At the GW (G₀W₀@PBEsol) level, GaAl3BP5 [R3m, No. 160] shows a theoretical VBM–CBM gap of 1.78 eV. According to vdW-DF3-opt1, Ca2NiN2 [C2/m, No. 12] (+1% uniaxial strain along [010], other dimensions held) has a DOS within ~0.2 eV of E_F of 0.363 states/eV per atom. According to DFT (r2SCAN), CaSnN2 [Pmmn, No. 59] has a B_0 of 104 GPa. According to PET-OMAD-S (machine-learned potential), ZrScGa4 [P6/mmm, No. 191] has a volume per atom of 17.0 Å^3/atom. According to PET-OMAD-S (machine-learned potential), Li2HgBr4 [Ama2, No. 40] has a volume per atom of 27.8 Å^3/atom. According to PBE+U, Eu3GaSn2Sb [Cmce, No. 64] has a lattice constant a of 20.40 Å, a cell parameter along the b axis of 6.880 Å and a c lattice constant of 13.57 Å. At the PET-MAD-S 1.6 (machine-learned potential) level, OsGaO4 [P21/c, No. 14] (-0.5% biaxial strain in the (100) plane) shows an energy difference ΔE with respect to the unstrained lattice of 0.638 meV per atom and a direction-averaged in-plane stress σ_ip (positive for tension) of -2.062 GPa. At the optB88-vdW level, Pb5SO8 [P21/c] (-1% biaxial strain in the (001) plane) shows a theoretical VBM–CBM gap of 2.44 eV. According to DFT (r2SCAN), paramelaconite (Cu4O3) (+0.75% uniaxial strain along [100]) has a c lattice constant of 9.812 Å, a density of 6.030 g/cm³, an average nearest-neighbor distance ⟨d_NN⟩ of 1.860 Å, a minimum first-shell coordination distance d_min of Cu of 1.826 Å, a distance from Cu to its farthest first-shell neighbor of 1.985 Å and an avg. transverse strain ε_T of -0.185 %. As measured, unstrained Cu4O3 (I41/amd) has a = 5.837, c = 9.932 Å. As measured, unstrained Cu4O3 (paramelaconite, tetragonal, I41/amd) has a density of 6.04 g/cm³. At the RPA@r²SCAN level, ZnGe3C2 [P3m1, No. 156] shows an E_form of 0.80 eV/atom. At the SOGGA level, VMoPt14 [Imm2, No. 44] (remark: doubtful: it includes the strain energy of another functional's geometry) shows an E_form of -0.13 eV/atom. According to HSE06+D3, AuS2Cl [C2221] (+0.5% uniaxial strain along [100]) has a threshold energy for strong absorption (10 per micrometer) of 1.988 eV, a R at 589 nm of 37.22 %, a n at 589 nm of 3.923, an absorption index k at 589 nm of 0.870, a n at 193 nm of 2.129 and an absorption index k at 193 nm of 0.833. According to rev-vdW-DF2, Ca3Fe2O5Br2 [I4/mmm, No. 139] (-4.5% biaxial strain in the (001) plane, other dimensions held) has a net magnetic moment μ of 0.40 μB per atom. At the r²SCAN+D3(BJ) level, Y2CBrCl [P1, No. 1] shows a volume per atom of 22.8 Å^3/atom. At the BEEF-vdW level, Ag2CuPO4 [P1] (+0.8% uniaxial strain along [001]) shows a theoretical direct gap E_g,dir of 1.050 eV. At the DFT-PBEsol level, CSi7 [R-3m, No. 166] shows a DOS within ~0.4 eV of E_F of 0.114 states/eV per atom.